Benchmark for B1 ScAs

Band gap: calculated: PBE 0.00 eV; rev-vdW-DF2 0.00 eV; LAK 0.00 eV; r2SCAN 0.00 eV; MS2 0.00 eV; SCAN 0.00 eV; HSE06 0.00 eV; LDA 0.00 eV; SOGGA 0.00 eV; PBEsol 0.00 eV; PW91 0.00 eV; r2SCAN-L 0.00 eV; RPBE 0.00 eV; WC 0.00 eV | measured: 0 eV (metallic, no gap)
Volume: calculated: CHGNet 0.3.0 (machine-learned potential) 21.08 Å³/atom; LAK 21.17 Å³/atom; SOGGA 19.68 Å³/atom; RPBE 21.15 Å³/atom; PW91 20.69 Å³/atom; optB88-vdW 20.71 Å³/atom; PET-OMat-S (machine-learned potential) 20.7 Å³/atom; PBE 20.67 Å³/atom; LDA 19.22 Å³/atom; SevenNet-0 (machine-learned potential) 20.72 Å³/atom; r2SCAN 20.51 Å³/atom; PBEsol 19.82 Å³/atom; MACE-MPA-0 (machine-learned potential) 20.7 Å³/atom; HSE06 20.45 Å³/atom | measured: 20.39 Å³/atom (diffraction)
Lattice constant a: calculated: r2SCAN 5.482 Å; PBE 5.489 Å; PBEsol 5.413 Å | measured: 5.464 Å (diffraction)
Formation energy: calculated: MS2 -1.463 eV/atom; PBEsol -1.421 eV/atom; HSE06 -1.564 eV/atom; PET-MAD-S 1.6 (machine-learned potential) -1.6 eV/atom; MACE-MPA-0 (machine-learned potential) -1.372 eV/atom; LDA -1.466 eV/atom; revTPSS -1.488 eV/atom; PBE -1.381 eV/atom; r2SCAN+rVV10 -1.612 eV/atom; PET-OMAD-S (machine-learned potential) -1.419 eV/atom; PET-OMat-S (machine-learned potential) -1.366 eV/atom; r2SCAN -1.593 eV/atom; the RPA on formation and cohesion (on PBE's orbitals) -1.47 eV/atom | measured: -272.7 kJ/mol, or -1.413 eV/atom (formation enthalpy, NaCl type, 298 K); -65.2 kcal/mol, or -1.41 eV/atom (formation enthalpy, NaCl structure)
Cohesive energy: calculated: r2SCAN+rVV10 5.25 eV/atom; r2SCAN 5.04 eV/atom; the RPA on formation and cohesion (on PBE's orbitals) 4.71 eV/atom; the RPA on formation and cohesion (on r2SCAN's orbitals) 4.85 eV/atom; PBE 4.93 eV/atom; the RPA on formation and cohesion (on PBEsol's orbitals) 4.69 eV/atom | measured: 227 kcal/mol, or 4.92 eV per atom (six-coordinate structure); 945 kJ/mol, or 4.9 eV per atom (heats of formation)
Resistivity at 300 K: calculated: r2SCAN 17.4 μΩ cm; PBEsol 14.1 μΩ cm | measured: 219 μΩ cm (powder, 300 K, four-lead)